{"compound": "Hf2GeNbO8", "space_group": "Pmm2", "system": "on the lattice of Hf2ZrNbO8", "method": "PBEsol", "calculated band gap [eV]": 0.00}
{"compound": "beta-tridymite SiO2", "measured": "SiO2 (amorphous, fused silica): band gap = 9.0 eV (298 K)", "method": "AM05", "calculated band gap [eV]": 5.65}
{"compound": "MgHgSe2", "space_group": "No. 160", "method": "PBE0@PBE", "calculated band gap [eV]": 1.71}
{"compound": "Pb3CdSeTe3", "space_group": "No. 38", "system": "+2.4% [010]/[100] shear strain", "method": "GLLB-SC", "calculated band gap [eV]": 0.78}
{"compound": "Si2GeSn", "space_group": "No. 115", "system": "-1% (110) biaxial strain", "method": "PBEsol", "remark": "doubtful: the gap is so narrow that the bands may be crossed or inverted", "calculated band gap [eV]": 0.10}
{"compound": "PtHgO2", "space_group": "No. 14", "system": "uniaxial strain ∥ [010]: +2%", "method": "HSE06@PBE", "calculated band gap [eV]": 1.34}
{"compound": "Al2SeS", "space_group": "P-6m2", "method": "rev-vdW-DF2", "calculated band gap [eV]": 1.25}
{"compound": "LuMo6S8", "space_group": "R-3", "measured": "band gap = 0 eV (PbMo6S8 type, a metal, no gap)", "method": "LAK", "calculated band gap [eV]": 0.00}
{"compound": "MgZnO2", "space_group": "No. 156", "system": "uniaxial strain ∥ [1-100]: -1.5%", "measured": "MgZnO2 (alloy, P63mc): band gap = 4.5 eV (film)", "method": "HSE06@PBE", "calculated band gap [eV]": 3.44}
{"compound": "YScAlN3", "space_group": "No. 44", "method": "LDA", "calculated band gap [eV]": 0.40}
{"compound": "IrIn", "space_group": "Pm-3m", "system": "+3% biaxial strain in the (001) plane, other dimensions held", "method": "WC", "calculated band gap [eV]": 0.00}
{"compound": "MgPt", "space_group": "No. 198", "system": "(001) plane strained biaxially by -1.5%, remaining dimensions unchanged", "method": "SCAN", "calculated band gap [eV]": 0.00}
{"compound": "CsLiTa2O6", "space_group": "R32", "system": "on the lattice of RbLiTa2O6", "method": "HSE06@PBE", "calculated band gap [eV]": 3.96}
{"compound": "PtS", "space_group": "No. 131", "system": "+1.8% [110]/[001] shear strain", "measured": "unstrained PtS (P42/mmc): optical gap = 0.8 eV (300 K, direct)", "method": "GW (G0W0 from PBE)", "calculated band gap [eV]": 1.21}
{"compound": "SnSiGe", "space_group": "No. 8", "method": "PBEsol", "calculated band gap [eV]": 0.00}
{"compound": "GeSi3", "space_group": "No. 10", "method": "HSE06@PBE", "calculated band gap [eV]": 1.06}
{"compound": "TiZrBi2Br2", "system": "nanosheet", "method": "LDA (VWN)", "calculated band gap [eV]": 0.00}
{"compound": "Ba4P2FCl", "space_group": "No. 12", "system": "(010) plane strained biaxially by +1%, remaining dimensions unchanged", "method": "PBEsol", "calculated band gap [eV]": 0.99}
{"compound": "Mo3C", "space_group": "Cmcm", "system": "at 6 GPa", "method": "PBEsol", "calculated band gap [eV]": 0.00}
{"compound": "hexagonal diamond Si", "space_group": "No. 194", "system": "under uniaxial strain of +2.4% in the [1-100] direction, other dimensions fixed", "measured": "unstrained Si (4-layer polytype, P63/mmc): band gap = 1.2 eV (optical transmission)", "method": "GW (G0W0 from PBE)", "calculated band gap [eV]": 0.77}
{"compound": "LiCrPBr", "space_group": "No. 156", "system": "+4.5% (0001) biaxial strain", "method": "HSE06", "calculated band gap [eV]": 1.02}
{"compound": "ScP", "space_group": "No. 186", "system": "in the unit cell of InP", "measured": "unstrained ScP (Fm-3m): band gap = 1.1 eV (p to d gap)", "method": "PBEsol", "calculated band gap [eV]": 1.64}
{"compound": "Pb4Al2TaNbO12", "space_group": "No. 139", "system": "in the unit cell of Ba4Al2TaNbO12", "method": "HSE06@PBE", "calculated band gap [eV]": 2.97}
{"compound": "Ga5PAs4", "space_group": "R3m", "system": "+1.5% biaxial strain in the (0001) plane", "measured": "unstrained Ga5PAs4 (alloy, F-43m): band gap = 1.62 eV (300 K)", "method": "HSE03", "calculated band gap [eV]": 1.13}